## α-GeSe [Pnma], sheet, 3 layers
rev-vdW-DF2 results
EA: 3.84 eV
experiment: GeSe (Pnma): electron affinity 4.27 eV (ionisation energy less the band gap)

## (11-20)-oriented wurtzite HgS surface, 4.2 Å film
rSCAN results
EA: 4.12 eV

## (11-20)-oriented CuPt-ordered In2AsSb surface [R3m], 4.5 Å film
PBE results
EA: 3.70 eV

## 1T-HfSe2 [P-3m1], ultrathin sheet, 5 layers
PBE0@PBE results
EA: 4.47 eV

## SnGe2S3Se3 [P31m], sheet, 1 layer
PBE+D3(BJ) results
remark: doubtful
EA: 5.34 eV

## HAlO2 [Cmc21], sheet, 2 layers
HSE06@PBE results
EA: 0.99 eV

## In2Ga4SeS5, ultrathin sheet
PBE results
EA: 4.40 eV

## (100)-oriented melilite-type La2Si3N4O3 surface, 3.9 Å film
PBEsol results
EA: 1.89 eV